{"formula": "NdB6", "sg": "Pm-3m", "experiment": "formation enthalpy = -327 kJ/mol, or -0.484 eV per atom (at 298 K)", "xc": "vdW-DF-cx", "formation energy per atom [eV/atom]": -0.5}
{"formula": "Bi4O9B2", "sg": "P21/c", "xc": "r²SCAN, corrected for spin-orbit coupling", "formation energy per atom [eV/atom]": -1.6}